First-principles data

YAlN₂ (P-6m2) by PET-OMat-S (machine-learned potential) -> elastic modulus C44 107.3 GPa
SnO₂ (P4₂/nmc), lattice fixed to that of ZrO₂ by vdW-DF-cx -> lowest zone-centre optic mode frequency (negative when imaginary) 86.66 cm^-1
YCoTeSe (P3m1) by PET-OMat-S (machine-learned potential) (remark: doubtful: it relaxed to a cell whose proportions differ from the given one's by over 8%; without LO-TO splitting) -> top zone-centre optical mode 178 cm^-1
TiGe (P6₃/mmc) by GGA-PBEsol -> atomic volume 17.7 A^3/atom
PbSiAs2 (R3m) by HSE -> computed band-gap energy 0.45 eV
ErVC₂ (R-3m), lattice fixed to that of ErNbC₂ by PBE+U -> DOS at EF 0.272 states/eV per atom, Fermi velocity averaged over the Fermi surface 4.307 10⁵ m/s, spin polarization near EF -1.42 %, maximum site-projected spin moment 2.989 Bohr magnetons
Sc2O3 (R-3c) by GGA-PBE -> atomic volume 11.9 A^3/atom; vs observed: Sc2O3 (Ia-3): volume = 11.92 Å³/atom (diffraction)
Tl3Cu5O4 (C2) by GGA-PBE -> CBM effective mass 1.11 m₀
ordered Hf₀.₅Ti₀.₅B (P2₁/m), under biaxial strain of +1% in the (001) plane by DFT-LDA -> DOS near EF (about ±0.2 eV) 0.522 states/eV per atom, strain energy per atom 3.458 meV per atom, average in-plane stress (tensile positive) 4.716 GPa
WV5N6 (C2/m) by GGA-PBE -> calculated density 8.053 g/cm^3, mean nearest-neighbour distance 2.060 angstrom, unit-cell parameter a 11.81 angstrom, unit-cell edge length b 2.773 angstrom, c-axis length 7.222 angstrom, cell angle beta (conventional cell) 114.3 degrees
MnP-type RuAs by r²SCAN -> atomic volume 15.2 A^3/atom
ordered Mg₀.₂₅Zn₀.₇₅O (P3m1), +2% biaxial strain parallel to (0001), zero out-of-plane strain by HSE06@PBE -> computed band-gap energy 2.90 eV; vs observed: Mg0.25Zn0.75O (alloy, wurtzite, P63mc): band gap = 3.8 eV (film, 300 K, optical absorption)
MgCr₂O₄ (I4₁/amd), under biaxial strain of +3% in the (001) plane by r²SCAN -> atomic volume 10.5 A^3/atom; vs observed: unstrained MgCr2O4 (I41/amd): volume = 10.31 Å³/atom (diffraction)
Hf₂Si₃C₅ (R3m) by GGA-PBEsol -> formation energy from the elements 0.22 eV per atom
HfTa₂Mo₂C₅ (C2/m), +1.5% [100]/[010] shear strain by GGA-PBE -> DOS near EF (about ±0.2 eV) 0.303 states/eV per atom, strain energy per atom 1.908 meV per atom, shear stress 3.662 GPa
InGaPAs (R3m) by GGA-PBE -> computed lowest direct bandgap 0.151 eV
zinc-blende InAs (F-43m) by optB88-vdW -> relative energy vs. the wurtzite polymorph -11.40 meV per atom
CoNiP2 (P4/mmm) by MACE-MPA-0 (machine-learned potential) -> lowest zone-centre optic mode frequency (negative when imaginary) -116.7 cm^-1
Zn5SSe3Te (Imm2), -0.8% biaxial strain in the (001) plane by GGA-PBE -> atomic volume 23.8 A^3/atom
TaSiC₂ (R3m) by PET-OMat-S (machine-learned potential) -> isotropic shear modulus μ (Hill approximation) 88.45 GPa, polycrystalline Young's modulus (Hill) 230.2 GPa, elastic modulus C11 353.5 GPa, elastic modulus C12 111.8 GPa, elastic modulus C13 101.2 GPa, elastic modulus C33 400.9 GPa
ThCrSe3 (Cmcm) by r²SCAN -> net magnetic moment μ 0.76 μB per atom
HfZr2S3Se3 (P3m1) by r2SCAN+rVV10 (remark: doubtful: it includes the strain energy of another functional's geometry) -> formation energy from the elements -1.72 eV per atom
TiSiO₄ (Cmmm), under biaxial strain of -1.5% in the (001) plane by PET-MAD-S 1.6 (machine-learned potential) -> atomic volume 8.9 A^3/atom
CaMg₄Fe (Pmma) by GGA-PBE -> maximum site-projected spin moment 2.340 Bohr magnetons
SnF₂Br₂ (Cmmm), under biaxial strain of -2.4% in the (010) plane by GLLB-SC -> computed lowest direct bandgap 3.201 eV
GeSc₂Te₄ (R-3m) by rev-vdW-DF2 (remark: doubtful: it includes the strain energy of another functional's geometry) -> formation energy from the elements -0.86 eV per atom
CaBiI (Fmmm), at p = 4 GPa by GGA-PBE -> atomic volume 30.8 A^3/atom
Cu2In (P63/mmc), on the lattice of Au2In by DFT-LDA -> DOS near EF (about ±0.2 eV) 0.332 states/eV per atom
TaNBr (Cmmm), at 6 GPa by r²SCAN -> atomic volume 16.5 A^3/atom
Li2AgCl3 (C2/m) by SevenNet-0+D3(BJ) (machine-learned potential) -> atomic volume 17.9 A^3/atom
Ba3Au2O6 (I4/mmm) by MACE-MPA-0 (machine-learned potential) -> atomic volume 17.6 A^3/atom
K₂Fe₂Nb₄O₁₃ (C2/m) by PBE+U -> formation energy from the elements -2.69 eV per atom